First-principles data

## monoclinic SrPtSn (#12)
r2SCAN meta-GGA results
volume: 26.7 Å3/atom
expt.: SrPtSn (Pnma): volume 23.97 Å³/atom (diffraction)

## La2Rh3PtSn4 (P-4m2)
r2SCAN meta-GGA results
volume: 22.1 Å3/atom

## orthorhombic PbIn2O5 (#63)
r2SCAN meta-GGA results
volume: 14.9 Å3/atom

## tetragonal ZrAu (#129)
r2SCAN meta-GGA results
volume: 19.9 Å3/atom